DFT results

When conduction electrons in S2 Tl1 Y1 [R-3m, No. 166] is calculated with HSE06 with spin–orbit coupling, the Seebeck coefficient at 600 K (doping 1e+18 per cm³) is -675 μV/K, the Seebeck coefficient at 600 K (doping 1e+19 per cm³) is -477 μV/K, the Seebeck coefficient at 600 K (doping 1e+20 per cm³) is -281 μV/K and the Seebeck coefficient at 600 K (doping 1e+21 per cm³) is -108 μV/K.
We ran r2SCAN with spin–orbit coupling on conduction electrons in hexagonal BiPO₄ [P3₁21, No. 152] and found that its Seebeck coefficient at 300 K (doping 1e+18 per cm³) is -644 μV/K, its Seebeck coefficient at 300 K (doping 1e+19 per cm³) is -446 μV/K, its Seebeck coefficient at 300 K (doping 1e+20 per cm³) is -250 μV/K and its Seebeck coefficient at 300 K (doping 1e+21 per cm³) is -72 μV/K.
We ran r2SCAN+U on Ca2V3O8 [P63] (at 300 K) and found that its lattice thermal conductivity (a) is 3.3 W/(m K), its lattice thermal conductivity (b) is 3.3 W/(m K) and its lattice thermal conductivity (c) is 2.3 W/(m K).
We ran r2SCAN with spin–orbit coupling on conduction electrons in Ga2 S2 Se2 Zn1 [C2, No. 5] and found that its Seebeck coefficient at 600 K (doping 1e+18 per cm³) is -387 μV/K, its Seebeck coefficient at 600 K (doping 1e+19 per cm³) is -200 μV/K and its Seebeck coefficient at 600 K (doping 1e+20 per cm³) is -78 μV/K.
We ran r2SCAN on Ba1 Ge3 Pd1 [I4mm, No. 107] and found that its superconducting gap is 0.12 meV, its London penetration depth is 48 nm, its coherence length is 960 nm, its Sommerfeld coefficient with phonon enhancement is 5.8 mJ/(K² mol of formula units), its states of both spins at Fermi level is 0.34 per eV per atom and its plasma energy is 5.0 eV.
We ran r2SCAN+rVV10 on SrYAuTe2Se [Cmcm] (remark: has imaginary modes) and found that its most imaginary phonon frequency is -23 cm-1, its highest phonon frequency is 194 cm-1 and its highest longitudinal phonon frequency at gamma is 194 cm-1.
When orthorhombic GeS is calculated with r2SCAN and r2SCAN+rVV10, the electronic permittivity is 10.6, the ionic permittivity is 7.33, the refractive index is 3.26, the birefringence is 0.127, the reflectance below the gap is 0.282 and the electronic polarisability is 7.67 Å³ per formula unit. In experiments on it, the electronic permittivity is 14.8 (along c) and the refractive index is 3.48 (at 589 nm).
When holes in Lu4 O12 Zr3 [P1, No. 1] is calculated with r2SCAN with spin–orbit coupling (remark: The holes are so heavy that they may hop rather than move in bands, which the calculation assumes), the Seebeck coefficient at 600 K (doping 1e+18 per cm³) is 823 μV/K, the Seebeck coefficient at 600 K (doping 1e+19 per cm³) is 624 μV/K, the Seebeck coefficient at 600 K (doping 1e+20 per cm³) is 426 μV/K and the Seebeck coefficient at 600 K (doping 1e+21 per cm³) is 227 μV/K.